First-principles data

As measured, Ca2SiB2O7 (P-421m) has a volume of 10.19 Å³/atom (diffraction). r²SCAN gives Ca₂SiB₂O₇ [C2/c] a volume of 10.1 A^3/atom.
r²SCAN+rVV10 predicts that Bi₂AuO₄Br [P4/mbm] has a volume of 17.2 A^3/atom.
r²SCAN+rVV10 gives CsGaI₄ [F-43m] a volume of 62.8 A^3/atom.
r²SCAN+rVV10 predicts that PtCd₃Zn [P2₁3] has a volume of 17.5 A^3/atom.